Simulation summary

r2SCAN+rVV10 run on MgICl (space group C2/m) finished: electron effective mass along the b axis = 0.37 m₀, out-of-plane (⊥ ab) electron effective mass m* = 0.52 m₀, conduction-band effective mass along a = 1.0 m₀
r2SCAN run on MgTaRh2 (space group Fm-3m) (remark: elastically unstable) finished: C11 = 166 GPa, C12 = 221 GPa, C44 = 90.2 GPa
r2SCAN run on La2Pd4Sb3As (space group P-4m2) finished: shortest Pd–As bond length = 2.61 angstrom, shortest Pd–Sb bond length = 2.61 angstrom, shortest La–Sb bond length = 3.44 angstrom
r2SCAN run on Nb2C (niobium hemicarbide) (space group Pnnm) finished: density of electronic states at εF = 0.40 per eV per atom
r2SCAN+U run on CoScO3 perovskite finished: B/G = 1.98, longitudinal elastic wave velocity (vl) = 8.54 km/s, transverse acoustic velocity = 4.69 km/s, average speed of sound = 5.23 km/s, T_Debye = 742 K, amorphous limit of the lattice thermal conductivity = 2.3 W/(m·K)
r2SCAN run on MgCoSn4 (space group I4/mcm) finished: density of electronic states at εF = 0.29 per eV per atom
r2SCAN run on TaMoGa (space group I4mm) finished: Ta 5d partial density of states at the Fermi level per eV per Ta atom = 0.36, Mo 4d partial density of states at the Fermi level per eV per Mo atom = 0.47, Ga 4s partial density of states at the Fermi level per eV per Ga atom = 0.008, Ga 4p partial density of states at the Fermi level per eV per Ga atom = 0.067
r2SCAN run on Fe2CoRh (space group P4/mmm) finished: electric field gradient (EFG) Vzz at iron nuclei = 1.13 ×10²¹ V/m², electric field gradient asymmetry η at the iron nucleus = 0.96, electric field gradient (EFG) Vzz at cobalt nuclei = 0.50 ×10²¹ V/m², electric field gradient asymmetry η at the cobalt nucleus = 0.00, magnitude of CQ(Co) = 5.04 MHz, highest-frequency Co NQR line = 1.08 MHz
r2SCAN shifted to the HSE06 gap run on Li2Ba2CeO5 (space group C2/m) finished: energy at which direct absorption first reaches 1 per micrometre = 4.22 eV, calculated excess of the optical onset over the energy gap = 0.21 eV, energy at which direct absorption first reaches 10 per micrometre = 4.83 eV, direct absorption coefficient at 589 nm = 0.00 per μm, photovoltaic efficiency limit of a 0.5 μm film from direct optical transitions = 0.0 %
r2SCAN run on AgBi2VO6 (space group R3) finished: atomic volume = 14 A^3/atom
r2SCAN run on Ti (titanium) (space group Fmmm) finished: atomic volume = 18 A^3/atom; vs experiment: Ti (P63/mmc): volume = 17.66 Å³/atom (diffraction)
r2SCAN run on NbMoCo6 (space group P-6m2) finished: unscreened Drude ħω_p = 3.27 eV, lowest principal unscreened plasma frequency = 3.13 eV, lowest bulk plasmon energy = 10.20 eV, absorptance averaged over the solar spectrum in the opaque limit = 35 %, fraction of daylight transmitted by a 10-nm-thick film = 7 %, bandwidth of hyperbolic dispersion = 0.00 eV